| Formula | Symmetry | Case | experiment | Functional | Remark | Result |
|---|---|---|---|---|---|---|
| WCo5 | P-62m, hexagonal | - | - | SevenNet-0 (machine-learned potential) | - | lowest optical phonon at the zone centre (negative if imaginary) 131.0 cm⁻¹ |
| LiBr2 | P-1 | - | - | r²SCAN | without LO-TO splitting | highest zone-center phonon 301 cm⁻¹ |
| WSSe | Cm | - | - | GFN1-xTB (tight binding) | doubtful: it relaxed to a cell whose proportions differ from the given one's by over 8% | volume 17.7 Å³ per atom |
| TiSi3C4 | P3m1 | - | - | PET-OMAD-S (machine-learned potential) | - | bulk modulus 195 GPa |
| ScPd2Ag | P4/mmm, tetragonal | - | - | PET-OMat-S (machine-learned potential) | - | formation energy -0.68 eV per atom |
| Hf2TaSn | Ama2, orthorhombic | - | - | GGA-PBEsol | - | volume 20.0 Å³ per atom |
| ordered AlP0.75Sb0.25 | Amm2, orthorhombic | -2.4% axial strain in the [100] direction | - | r²SCAN | - | volume 22.2 Å³ per atom |
| MgLi2SnSSe3 | Cm, monoclinic | - | - | r²SCAN | doubtful | hole mass (harmonic mean over directions) 0.664 m_e |
| TiNiGe | Pnma, orthorhombic | -0.75% (001) biaxial strain | - | r2SCAN+rVV10 | - | calculated band gap 0.00 eV |
| Ga2Al2N3P | P3m1, trigonal | - | - | r²SCAN | - | volume 12.8 Å³ per atom |
| MgZn2Se3 | P3m1, trigonal | - | - | GGA-PBEsol | without LO-TO splitting | highest zone-center phonon 309 cm⁻¹ |
| Ag3Zn | I4/mmm, tetragonal | - | - | r2SCAN+rVV10 | - | volume 16.2 Å³ per atom |
| InNiF6 | R-3, rhombohedral | - | - | r2SCAN+rVV10 | - | magnetic moment 0.38 μB per atom |
| ZrAuAg4 | P6/mmm, hexagonal | in the ZrAuZn4 lattice | - | r2SCAN+SOC | - | density of states within about 0.2 eV of the Fermi level 0.468 states/eV per atom |
| CaHgAsCl | R-3m, rhombohedral | - | - | LDA | - | formation energy -1.44 eV per atom |
| Ta3NbPd8 | C2/m | - | - | GGA-PBEsol | - | lattice constant a 9.344 Å; lattice constant b 8.364 Å; lattice constant c 4.791 Å; density 13.48 g/cm³; mean distance to the nearest neighbour 2.760 Å; β of the conventional cell 101.9 ° |
| TiPd2 | I4/mmm, tetragonal | - | - | SOGGA11 | without LO-TO splitting | highest zone-center phonon 195 cm⁻¹ |
| Sr2OI2 | Ibam, orthorhombic | +2% (100) biaxial strain | - | PET-OMat-S+D3(BJ) (machine-learned potential) | - | energy relative to the unstrained cell 3.180 meV/atom; mean in-plane stress, positive in tension 0.805 GPa |
| TlGaS2 | I4/mcm, tetragonal | - | TlGaS2 (monoclinic layered, C2/c): band gap = 2.55 eV (10 K) | r²SCAN | - | calculated band gap 0.00 eV |
| scheelite-type BaWO4 | I41/a | +2% biaxial strain in the (001) plane | - | DD-r2SCANH | - | calculated band gap 7.92 eV |
| GeGaSbSe | P3m1, trigonal | - | - | r2SCAN+rVV10 | - | electron effective mass 0.18 electron masses |
| VNi6Bi | P4/mmm, tetragonal | (001) in-plane biaxial strain of -3%, no out-of-plane cell relaxation | - | LDA | - | energy relative to the unstrained cell 34.29 meV/atom; mean in-plane stress, positive in tension -16.94 GPa |
| Ti2As | I4/mmm | - | - | GGA-PBEsol | without LO-TO splitting | highest zone-center phonon 383 cm⁻¹ |
| zinc-blende BeSe | F-43m | at 20 GPa | BeSe (F-43m) at ambient pressure: electronic permittivity = 6.1 | GGA-PBEsol | - | mean electronic relative permittivity 6.443; long-wavelength refractive index (mean over directions) 2.538; birefringence (extraordinary less ordinary index) 0.000 |
| KRhSe2 | R-3m | - | - | PBEsol+DMFT | - | largest lasting moment of a d shell in the paramagnet 0.000 μB; largest instantaneous moment of a d shell 1.169 μB |
| Cr6Al2GaC3 | C2/m | - | - | PBEsol+SOC | - | calculated band gap 0.00 eV |
| PdSO4 | C2/c, monoclinic | - | - | EV93 | - | calculated band gap 1.28 eV |
| CdZn2S3 | I-4m2, tetragonal | +3% (001) biaxial strain | - | HSE | - | calculated smallest direct gap 2.716 eV |
| SrOBr | C2/m, monoclinic | - | - | mBEEF | doubtful: it includes the strain energy of another functional's geometry | formation energy -2.30 eV per atom |
| ScBiO2I2 | P4mm, tetragonal | in the YBiO2I2 lattice | - | r2SCAN+D3(BJ) | - | mean distance to the nearest neighbour 2.594 Å; mean distance from the Sc site to its 4 nearest neighbours 2.166 Å |
| NaIrSSe | R3m | - | - | HSE | - | volume 23.0 Å³ per atom |
| CrPd3 | Pm-3m | on the lattice of CrRh3 | - | PET-OMat-S (machine-learned potential) | - | lowest optical phonon at the zone centre (negative if imaginary) 171.0 cm⁻¹ |